Calculated properties

Compound; Space group; Case; Method; Remark; Result; measured
HgZn2S3; P3m1; (11-20) surface, 5.8 Å film; HSE06; -; "mean distance to the nearest neighbour 2.321 Å; distance between the film's outermost nuclei 4.516 Å; shortest distance between two atoms 2.263 Å"; -
Sc3As2S; Immm; (010) surface, 8.0 Å film; PBEsol; -; density of states within about 0.2 eV of the Fermi level 0.283 states/eV per atom; -
Hf2TaNb3C6; P-3m1; neutral C vacancy (next to 3 Hf and 3 Nb), 48-atom cell; PBEsol; -; density of states within about 0.4 eV of the Fermi level 0.317 states/eV per atom; -
YB₆; Pm-3m; Sb on the Y site, 1 out of 8; r2SCAN; -; "lattice constant a 4.104 Å; mean distance from the doped site to its 24 nearest neighbours 3.026 Å; change in volume per atom 1.078 %"; -
Hf₃ZrS₆Se₂; P3m1; -; r2SCAN+rVV10; -; "calculated widest gap near the Fermi level 0.823 eV; calculated gap between filled and empty levels 0.823 eV"; -
InAlTe₃; P2₁/c; (100) face, slab thickness = 12.4 Å; PBEsol+D3(BJ); -; electron affinity 4.36 eV; -
Ni₄SnGeS₈; F-43m; -; OFR2; -; density of states within about 0.4 eV of the Fermi level 0.731 states/eV per atom; -
MgAu₆In; P-6m2; neutral Au vacancy (site 1 of 2), 24 atoms/cell; r2SCAN; -; density of states within about 0.4 eV of the Fermi level 0.324 states/eV per atom; -
davemaoite (CaSiO₃); Pm-3m; -; HSE06; -; volume 9.1 Å³ per atom; CaSiO3 (P-1): volume 12.56 Å³/atom (diffraction)
In₂Ga₅Sb₇; R3m; neutral Ga vacancy (site 4 of 5), 42 atoms/cell; SOGGA11; doubtful; "net spin moment of the cell 0.431 μB; largest spin moment on one atom 0.036 μB"; -
Hf₂GaC; P6₃/mmc; (11-20) face, slab thickness = 8.1 Å; PBEsol; -; density of states within about 0.2 eV of the Fermi level 0.711 states/eV per atom; -
ordered CuI₀.₂₅Cl₀.₇₅; P-43m; -; SevenNet-0 (machine-learned potential); -; formation energy -0.39 eV per atom; -
Pt₃Cu₂; P4/m; neutral Cu-on-Pt antisite defect (next to 4 Cu and 8 Pt), 30 atoms/cell; TM; -; density of states within about 0.4 eV of the Fermi level 0.952 states/eV per atom; -
Ba₂CuO₃; Immm; Ti on the Ba site, 1 out of 10; AM05; -; "density of states within about 0.4 eV of the Fermi level 0.280 states/eV per atom; net spin moment of the cell 0.022 μB; largest spin moment on one atom 0.004 μB"; -
ScSbSe₃; -; Pb on the Sb site in a sheet, 1 out of 4; PBEsol; -; substitution energy 0.02 eV; -
Nb₅MoN₆; P-31m; -; r2SCAN; -; formation energy -1.04 eV per atom; -